Simulation summary

PdTe [#166] by r2SCAN+rVV10 => reflectivity at 450 nm 57 %, reflectivity at 550 nm 74 %, reflectivity at 633 nm 77 %, reflectivity at 650 nm 78 %
TmCu₄Al₈ [#139] by r²SCAN => reflection dip wavelength λ_dip 650 nm, R at the reflectance dip 64 %
AuAsSe [#14] by r2SCAN+rVV10 => number of electrons in occupied 4p states per Se atom 4.4, barycentre of the filled part of the Se 4p band referenced to the valence band edge Ev -3.52 eV
Rb₃Sc₃ZrSe₈ [#166] by r2SCAN+rVV10 => DOS effective mass md* of the conduction band 0.79 m₀, effective density of states in the conduction band at 300 K 1.8e+19 cm^-3, energy difference between the first and second conduction bands 0.10 eV, mh 0.57 m₀, density-of-states mass md* for holes 1.5 m₀, effective density of states at the valence band edge at 300 K 4.7e+19 cm^-3
TbTmMgS4 [Imma] by r²SCAN => ΔE(VB1–VB2) 0.00 eV
Th₂RuPt₃Si₄ [#115] by r²SCAN => Fermi-level DOS including spin-orbit effects 0.31 per eV per atom
Mg₇In₂Ga [#156] by r²SCAN => ΔHf -0.09 eV atom⁻¹
Na3Li3V2F12 [R-3c] by r2SCAN+U => theoretical direct band gap 1.84 eV
Fe₂Ni [#62] by r²SCAN => relative change in magnetic moment per unit volumetric strain, (dM/M)/(dV/V) 0.49, bulk modulus of elasticity 185 GPa [observed: Fe2Ni (alloy, Fm-3m): bulk modulus = 101.6 GPa (298 K, adiabatic)]
ErYO2Br2 [P4mm] by r2SCAN+rVV10 => ΔE(VB1–VB2) 0.05 eV
Mo₄Mn [#87] by r²SCAN => theoretical VBM–CBM gap 0.00 eV
KGeIO₆ [#149] by r²SCAN => K-site Vzz -2.69 ×10²¹ V/m², K-site field-gradient asymmetry parameter 0.00, magnitude of e²qQ/h at the K site 3.92 MHz, K NQR frequency ν_NQR (highest line) 1.96 MHz, Ge-site Vzz 1.54 ×10²¹ V/m², Ge-site field-gradient asymmetry parameter 0.00
MnRh₂Pt [#123] by r²SCAN => unscreened free-electron (Drude) plasma energy 4.90 eV, lowest plasmon energy 22.15 eV, negative of the ratio of the real to the imaginary part of the permittivity at 633 nm 0.61, fraction of incident sunlight absorbed by an opaque specimen 26 %, daylight transmittance of a 10 nm film 17 %, mean ε2 over 800–2500 nm (interband only, no Drude term) 78
ScAgSn [#216] by r²SCAN => dNN(Ag–Sn) 2.81 Å, dNN(Sc–Ag) 2.81 Å
Nb₂S₃ [#12] by r²SCAN => K0 93 GPa
Sc₃Ag₂Zn₃ [#189] by r²SCAN => absorption cross section per particle volume (C_abs/V) for a small sphere immersed in water, 400 to 700 nm 25 μm²/μm³, absorption cross section per particle volume (C_abs/V) for a small sphere immersed in water, 700 to 1350 nm 5.6 μm²/μm³
C₁₄H₁₈Co₂N₂O₁₄ [#2] by r2SCAN+U+rVV10 => volume per atom 9.1 Å³ per atom
Ni14GaSb [P4/mmm] by r²SCAN => total ms (with SOC) 7.46 μB per formula unit
Ti₄Pd₄Au [#139] by r²SCAN => magnetic polarization J 0.18 T, degree of spin polarisation at the Fermi energy 34 %
Zr₂Ru₅InB₂ [#127] by r²SCAN => L* 75, a* value 1, b* (CIELAB color) -2, chroma in the CIE L*a*b* colour space 2
AgPbF₆ [#2] by r²SCAN => number of electrons in occupied 2p states per F atom 5.6, barycentre of the filled part of the F 2p band referenced to the valence band edge Ev -2.87 eV
AgMn₂S₄ [#227] by r²SCAN => ΔHf -0.70 eV atom⁻¹
ScZr₂Co₃ [#123] by r²SCAN => volume per atom 16.3 Å³ per atom
LiSr2CoN2 [P42/mnm] by r²SCAN => elastic modulus c11 108 GPa, elastic modulus c12 62.1 GPa, elastic modulus c13 40.5 GPa, elastic modulus c33 126 GPa, elastic modulus c44 30.1 GPa, elastic modulus c66 51.1 GPa